First-principles data

Within HSE, RuSr3KO6 (R-3c, No. 167) is found to have a theoretical band-gap energy of 2.85 eV.
Within HSE, Ta2MgO4 (Pnnm, No. 58) is found to have a theoretical band-gap energy of 2.36 eV.
WAg2CaS4 (Pma2, No. 28) was studied in r²SCAN, where its theoretical band-gap energy equals 1.28 eV.
B2 MgO was studied in GW (G₀W₀@r2SCAN), where its theoretical band-gap energy equals 5.42 eV. When MgO (Fm-3m) is measured, the band gap is 7.6 eV.
MoLa2O6 (P21/c, No. 14) was studied in HSE, where its theoretical band-gap energy equals 3.36 eV. In experiments on MoLa2O6 (I-42m), the band gap is 3.65 eV (powder, absorption edge from reflection spectrum).
Within r²SCAN, Cu2GeO5 (Pm) is found to have a theoretical band-gap energy of 0.15 eV.
Within r²SCAN, Al2ZnSiN4 (Pc, No. 7) is found to have a theoretical band-gap energy of 4.16 eV.
SrMnRuO5 (C2) was studied in HSE, where its theoretical band-gap energy equals 2.11 eV.
VRhTe2 (P21/m, No. 11) was studied in r2SCAN+rVV10, where its theoretical band-gap energy equals 0.00 eV.
Y3InN4 (R-3m) was studied in r²SCAN, where its theoretical band-gap energy equals 1.31 eV.
Within GW (G₀W₀@HSE06), Na4CdO3 (Cc) is found to have a theoretical band-gap energy of 3.65 eV.
RhZn2BiO5 (Cm, No. 8) was studied in r2SCAN+rVV10, where its theoretical band-gap energy equals 0.09 eV.
Within HSE, ScLiTe2 (P-3m1, No. 164) is found to have a theoretical band-gap energy of 1.18 eV.
Within HSE, TcAs4 (Cc, No. 9) is found to have a theoretical band-gap energy of 1.00 eV.
Within r²SCAN, PdSi6 (P3m1) is found to have a theoretical band-gap energy of 0.00 eV.
HoGaBr6 (C2/m) was studied in r2SCAN+rVV10 (remark: 4f levels left out), where its theoretical band-gap energy equals 3.92 eV.
AgRuO5P (Pnna, No. 52) was studied in HSE06+D3, where its theoretical band-gap energy equals 1.56 eV.
Within HSE, SnP2S6 (R3, No. 146) is found to have a theoretical band-gap energy of 2.15 eV. As measured, it has a band gap of 2.3 eV (layered rhombohedral R3, single crystal, UV-Vis-NIR transmission).
ordered Na0.5Li1.5Bi (P-3m1, No. 164) was studied in HSE06 with spin-orbit coupling, where its theoretical band-gap energy equals 0.00 eV.
InPd11Ni4 (I4/mmm, No. 139) was studied in r²SCAN, where its theoretical band-gap energy equals 0.00 eV.
AlFeO3 (C2/m, No. 12) was studied in r2SCAN+U, where its theoretical band-gap energy equals 2.08 eV.
Li6Nb4Mn5H30 (C2/m) was studied in r²SCAN, where its theoretical band-gap energy equals 0.00 eV.
TlRbGe2Te3 (P213, No. 198) (non-spin-polarized) was studied in r2SCAN+rVV10, where its theoretical band-gap energy equals 1.42 eV.
Within HSE, Si2O3NH (P21, No. 4) is found to have a theoretical band-gap energy of 6.59 eV.
fcc Ga (non-spin-polarized) was studied in r²SCAN, where its theoretical band-gap energy equals 0.00 eV. Measurements on Ga (Cmce) find a band gap of 0 eV (a metal, no gap).
WRu2O7 (Pc, No. 7) was studied in r2SCAN+rVV10, where its theoretical band-gap energy equals 0.00 eV.
NiP (Cmc21, No. 36) was studied in r²SCAN, where its theoretical band-gap energy equals 0.00 eV.
Co3Al4 (R-3m) was studied in r²SCAN, where its theoretical band-gap energy equals 0.00 eV.
Within HSE, CsHgBi (Cmcm) is found to have a theoretical band-gap energy of 0.81 eV.
Al2AuCr (Pmmn, No. 59) was studied in r²SCAN, where its theoretical band-gap energy equals 0.00 eV.
Pt4Zr3Sb4 (Cm, No. 8) was studied in r²SCAN, where its theoretical band-gap energy equals 0.85 eV.
Within HSE, β-PbO (Pbcm) is found to have a theoretical band-gap energy of 2.96 eV. Experimentally, it has a band gap of 2.7 eV (β-PbO massicot, orthorhombic).